DFT results

Q: What does r2SCAN give for Ti5Ru3 (P4/mmm)?
A: The bulk modulus is 183 GPa.

Task: estimate the r2SCAN result for SrMo2O2(P2O7)2 (P21/c).
Answer: bulk modulus 80 GPa

Task: estimate the r²SCAN+U result for Zn5O2(AsO4)2 (P-1).
Answer: bulk modulus 72 GPa

Task: estimate the r2SCAN result for α-NaFeO2-type SrHfN2 (R-3m).
Answer: bulk modulus 168 GPa

Task: estimate the r2SCAN result for Y2NiZn (Amm2).
Answer: bulk modulus 68 GPa

Q: What does r2SCAN give for Sr7GeN6 (Pbcn)?
A: The bulk modulus is 67 GPa.

Task: estimate the r²SCAN+rVV10 result for A-type Dy2O3.
Answer: bulk modulus 162 GPa
As measured, Dy2O3 (Ia-3) has a bulk modulus of 144 GPa (powder, sonic resonance).

Task: estimate the r2SCAN result for Cu2TiTe3 (C2/m).
Answer: bulk modulus 46 GPa

Q: What does r2SCAN give for H-LaBO3 (P21/m)?
A: The bulk modulus is 111 GPa.

Task: estimate the r2SCAN result for Cu2Ga2TeSe3 (C2).
Answer: bulk modulus 65 GPa

Q: What does r2SCAN give for Ba4ZrO6 (R-3c)?
A: The bulk modulus is 83 GPa.

Task: estimate the r²SCAN+rVV10 result for Zr3AlC2 MAX phase (P63/mmc).
Answer: bulk modulus 152 GPa

Q: What does r2SCAN give for TaRu3 (P-6m2)?
A: The bulk modulus is 284 GPa.

Task: estimate the r²SCAN+rVV10 result for BaGaBi2 (C2/c).
Answer: bulk modulus 33 GPa

Task: estimate the r²SCAN+U+rVV10 result for Cu2CoTeO6 (I212121).
Answer: bulk modulus 171 GPa

Q: What does r²SCAN+rVV10 give for InTa7O19 (P-6c2)?
A: The bulk modulus is 208 GPa.

Task: estimate the r²SCAN+rVV10 result for Cu2Ga2Te3S (C2).
Answer: bulk modulus 64 GPa

Task: estimate the r2SCAN result for BiPtTe (P213).
Answer: bulk modulus 95 GPa

Task: estimate the r²SCAN+U result for K2Ni3F8 (C2/m).
Answer: bulk modulus 52 GPa

Q: What does r2SCAN give for Bi3SbO7 (P-1)?
A: The bulk modulus is 83 GPa.

Task: estimate the r2SCAN result for Sc2SiO5 (C2/c).
Answer: bulk modulus 164 GPa

Task: estimate the r2SCAN result for RaMg2Sb2O8 (R-3).
Answer: bulk modulus 51 GPa

Task: estimate the r²SCAN+rVV10 result for K2LiAlAs2 (Ibam).
Answer: bulk modulus 30 GPa

Q: What does r²SCAN+U give for RaNiS2 (Cmcm)?
A: The bulk modulus is 46 GPa.

Q: What does r²SCAN+U give for NiHfBr6 (R3)?
A: The bulk modulus is 12 GPa.

Q: What does r²SCAN+D4 give for TiTeS (P3m1)?
A: The bulk modulus is 30 GPa.

Q: What does r²SCAN+rVV10 give for Li3ErI6 (C2)?
A: The bulk modulus is 17 GPa.

Task: estimate the r2SCAN result for NiPdGe (P-62m).
Answer: bulk modulus 180 GPa

Task: estimate the r²SCAN+U result for YMnW2O8 (P-1).
Answer: bulk modulus 139 GPa

Q: What does r²SCAN+rVV10 give for InAsSe (P-1)?
A: The bulk modulus is 31 GPa.

Task: estimate the PBEsol result for Sc7Ru2Te2 (Imm2).
Answer: bulk modulus 85 GPa

Task: estimate the r2SCAN result for SrMg2F6 (P-31m).
Answer: bulk modulus 74 GPa